{"compound": "WVIr2", "space_group": "P4/mmm", "method": "PET-OMat-S (machine-learned potential)", "Hill shear modulus [GPa]": 153.4, "E_VRH [GPa]": 389.3, "elastic stiffness constant C11 [GPa]": 557.0, "elastic stiffness constant C12 [GPa]": 89.91, "elastic stiffness constant C13 [GPa]": 194.8, "elastic stiffness constant C33 [GPa]": 452.4}
{"compound": "BaCdGa", "space_group": "P63/mmc", "method": "GGA-PBEsol", "remark": "without LO-TO splitting", "highest optical phonon frequency at Γ [1/cm]": 145}
{"compound": "V3Cu2", "space_group": "I4/mmm", "method": "GGA-PBEsol", "lowest q = 0 optical phonon frequency ν_opt (minus sign if imaginary) [1/cm]": 151.2}
{"compound": "NbIrPb", "space_group": "F-43m", "method": "PET-OMAD-S (machine-learned potential)", "mean atomic volume [Å^3/atom]": 20.5}
{"compound": "LaEu3Po4", "space_group": "Pm-3m", "method": "GGA-PBEsol", "mean atomic volume [Å^3/atom]": 35.1}
{"compound": "W3Cr5", "space_group": "P4/mmm", "system": "in the V3Cr5 lattice", "method": "GGA-PBEsol", "lowest q = 0 optical phonon frequency ν_opt (minus sign if imaginary) [1/cm]": 82.24}
{"compound": "ZrAu6Al", "space_group": "P4/mmm", "method": "HSE", "DOS within ~0.2 eV of E_F [states/eV per atom]": 0.407}
{"compound": "VCoGe", "space_group": "P63/mmc", "system": "(0001) biaxial strain, ε = -1.6%", "method": "AM05", "remark": "doubtful: the average over energy may be far from the value at the Fermi level itself, and can even change the other way", "DOS within ~0.2 eV of E_F [states/eV per atom]": 1.052}
{"compound": "YSeO3F", "space_group": "P21/m", "system": "-1.5% uniaxial deformation along [100]", "method": "GGA-PBEsol", "calculated bandgap energy [eV]": 3.85}
{"compound": "HfZr2Co3Zn3In3", "space_group": "Imm2", "system": "+1.5% biaxial strain in the (001) plane, other dimensions held", "method": "r²SCAN", "mean NN distance [angstrom]": 2.761, "minimum first-shell coordination distance d_min of Hf [angstrom]": 2.744, "longest Hf bond length in the first coordination shell [angstrom]": 2.762}
{"compound": "Mo2NiRh", "space_group": "Cmmm", "method": "HSE", "heat of formation [eV/atom]": -0.02}
{"compound": "MgPt4PdSb", "space_group": "P4/mmm", "method": "PET-OMat-S (machine-learned potential)", "lowest q = 0 optical phonon frequency ν_opt (minus sign if imaginary) [1/cm]": 65.22}
{"compound": "Ba2OsBiO6", "space_group": "R-3", "system": "P = 6 GPa", "method": "GGA-PBEsol", "remark": "not the ground state", "mean atomic volume [Å^3/atom]": 14.5}
{"compound": "Zr3N2", "space_group": "R-3m", "system": "+2.4% uniaxial deformation along [1-100]", "method": "r²SCAN", "remark": "without LO-TO splitting", "highest optical phonon frequency at Γ [1/cm]": 473}
{"compound": "P2Te5", "space_group": "C2/m", "method": "r2SCAN+SOC", "DOS within ~0.2 eV of E_F [states/eV per atom]": 0.092}
{"compound": "rock-salt CaO", "space_group": "Fm-3m", "method": "r²SCAN", "mean atomic volume [Å^3/atom]": 13.8, "observed": "volume = 13.95 Å³/atom (298 K, diffraction)"}